Calculated properties

With PET-MAD-S 1.6 (machine-learned potential), we obtain for trigonal Ga$_{2}$AlIn$_{3}$P$_{3}$Sb$_{3}$ (P31m, no. 157) a bulk modulus K of 56 GPa.

Calculations on orthorhombic SnMnCu$_{2}$S$_{4}$ (Aem2, no. 39) with DFT-HSE06 yield a magnetic moment per atom of 0.6 μB per atom. In the lab, SnMnCu2S4 (I-42m) shows a saturation moment per atom of 0.5875 μB (in a saturating field, 1.4 K, vibrating-sample magnetometry).

With PBE0, we obtain for monoclinic Ge$_{6}$H$_{22}$N$_{2}$O$_{6}$P$_{2}$ (P2$_{1}$/c, no. 14) a calculated band gap of 5.5 eV.

With DFT-r2SCAN, we obtain for CoPtNiSi3 (Pmm2) (+1% biaxial strain in the (100) plane, other dimensions held) a mean nearest-neighbour distance of 2.334 Å, a shortest center-to-vertex distance in the Ni coordination polyhedron of 2.287 Å and a longest center-to-vertex distance in the Ni coordination polyhedron of 2.531 Å.

With DFT (LDA), we obtain for Heusler SnCo$_{2}$Zr (Fm-3m, no. 225) a density of states within about 0.2 eV of the Fermi energy of 0.739 states/eV per atom, a mean carrier speed at the Fermi energy of 2.246 10⁵ m/s, a spin polarization near the Fermi level of -19.67 % and a maximum spin magnetic moment on a single atom of 0.886 μB.

With DFT-r2SCAN, we obtain for hcp Cd (P6$_{3}$/mmc, no. 194) (under 1.5 GPa pressure) a density of states within about 0.2 eV of the Fermi energy of 0.253 states/eV per atom.

Calculations on monoclinic Cu$_{5}$Ni$_{2}$Al (C2/m, no. 12) with MACE-MPA-0 (machine-learned potential) yield a frequency of the lowest Γ-point optical mode (negative values denote imaginary frequencies) of 110.6 1/cm.

Calculations on tetragonal Rh$_{2}$W (I4/mmm, no. 139) with r2SCAN+rVV10 yield a calculated band gap of 0.0 eV.

Calculations on monoclinic ordered HfSe$_{2.5}$S$_{0.5}$ (Pm, no. 6) with GAM yield an orientationally averaged effective hole mass (harmonic average) of 0.417 m_0.

Calculations on cubic InSc$_{3}$O (Pm-3m, no. 221) (+1.5% strain along [111], no Poisson relaxation) with OFR2 yield a density of states within about 0.2 eV of the Fermi energy of 0.681 states/eV per atom, a strain energy per atom of 2.156 meV atom⁻¹ and a uniaxial stress (tension positive) of 2.873 GPa.

Calculations on rhombohedral NiRaCl$_{6}$ (R-3m, no. 166) (using the RaPdCl$_{6}$ cell parameters) with BEEF-vdW yield a modulus of rigidity (Hill average) of 4.71 GPa, a Young's modulus (Voigt–Reuss–Hill average) of 12.57 GPa, an elastic stiffness c11 of 13.10 GPa, an elastic stiffness c12 of 7.23 GPa and an elastic stiffness c13 of 10.59 GPa.

With MS0, we obtain for trigonal Pt$_{2}$TiS$_{2}$Se$_{4}$ (P-3m1, no. 164) (remark: doubtful: it includes the strain energy of another functional's geometry) a formation energy of -0.7 eV/atom.

With optB88-vdW, we obtain for triclinic CsB$_{3}$S$_{5}$ (P1, no. 1) (+1.5% uniaxial strain parallel to [100]) a conduction-band effective mass of 1.20 m_0.

With r2SCAN+D3(BJ), we obtain for hexagonal GaZnHf (P6$_{3}$/mmc, no. 194) a density of states within about 0.2 eV of the Fermi energy of 0.325 states/eV per atom.

With rigid-ion Morse (force field), we obtain for tetragonal Zn$_{2}$CaO$_{3}$ (I-4m2, no. 119) a bulk modulus K of 120 GPa.

Calculations on Zr3TiSe8 (Imm2) with DFT-r2SCAN yield a volume per atom of 26 A^3/atom.

With DFT-r2SCAN, we obtain for tetragonal CoFeV$_{2}$Ta$_{4}$ (P4/mmm, no. 123) a magnetic moment per atom of 0.1 μB per atom.

Calculations on tetragonal NbMo$_{4}$N$_{4}$ (I4/m, no. 87) with optB88-vdW yield a calculated band gap of 0.0 eV.

With HISS, we obtain for orthorhombic Co$_{4}$Zr$_{3}$Ge$_{2}$Si$_{2}$ (Immm, no. 71) a density of states within about 0.4 eV of the Fermi energy of 0.311 states/eV per atom.

Calculations on TaRuFeIn (F-43m) with MACE-MPA-0 (machine-learned potential) yield a frequency of the lowest Γ-point optical mode (negative values denote imaginary frequencies) of 153.2 1/cm.

Calculations on monoclinic ordered CdSnAs$_{0.5}$Sb$_{1.5}$ (C2, no. 5) (biaxial ε$_{∥}$ = -1.5%, (100) plane) with DFT-r2SCAN yield a volume per atom of 33 A^3/atom.

Calculations on monoclinic Cu$_{4}$PtCo$_{3}$ (P2/m, no. 10) (biaxial ε$_{∥}$ = +0.8%, (001) plane) with DFT-r2SCAN yield a density of states within about 0.2 eV of the Fermi energy of 0.598 states/eV per atom, a spin polarization near the Fermi level of -54.64 %, a maximum spin magnetic moment on a single atom of 1.973 μB, a strain energy per atom of 0.394 meV atom⁻¹ and a mean in-plane normal stress in the tension-positive convention of 0.784 GPa.

Calculations on orthorhombic CBrN (Pmmn, no. 59) (biaxial ε$_{∥}$ = +1.6%, (010) plane) with HLE17 yield a calculated band gap of 5.6 eV.

With WC, we obtain for cubic Ni$_{4}$IrW (F-43m, no. 216) (biaxial ε$_{∥}$ = -1.5%, (001) plane) a density of states within about 0.2 eV of the Fermi energy of 1.037 states/eV per atom.